Simulation summary

* CrAsO<sub>4</sub> (I4<sub>1</sub>md, No. 109): PBE+U mean atomic volume 10.0 Å^3/atom
* KAgF4 (I4/mcm): r2SCANh mean atomic volume 16.3 Å^3/atom; vs observed: volume 16.46 Å³/atom (diffraction)
* Li<sub>2</sub>C<sub>12</sub>IBr (P1, No. 1): r2SCAN+rVV10 mean atomic volume 13.6 Å^3/atom
* LaF3 (P63/mmc), no spin: r2SCAN meta-GGA mean atomic volume 13.8 Å^3/atom; vs observed: LaF3 (P63/mmc): volume 13.70 Å³/atom (diffraction)
* Gd<sub>2</sub>CuO<sub>4</sub> (Cmce, No. 64): r2SCAN meta-GGA mean atomic volume 12.9 Å^3/atom; vs observed: Gd2CuO4 (I4/mmm): volume 12.85 Å³/atom (diffraction)
* 2H-GeH: r2SCAN meta-GGA mean atomic volume 18.5 Å^3/atom
* Li2Co3VO8 (R-3m): r2SCAN+U mean atomic volume 9.2 Å^3/atom
* KCmPd<sub>6</sub> (Fm-3m, No. 225): r2SCAN meta-GGA mean atomic volume 17.8 Å^3/atom